## MgGeN2 [#122]
AK13 results
computed electronic band gap: 3.79 eV
experiment: MgGeN2 (Pna21): band gap = 4.28 eV (film, optical transmittance)

## ordered ZnS0.5Te0.5 [#160]
LC-ωPBE results
computed electronic band gap: 5.85 eV
experiment: ZnS0.5Te0.5 (alloy): band gap = 2.36 eV

## Ba2LaRuO6 [#2]
B3PW91 results
remark: not the ground state
computed electronic band gap: 2.39 eV

## ordered Cs0.2Rb0.8Cl [#71]
r2SCAN meta-GGA results
computed electronic band gap: 5.46 eV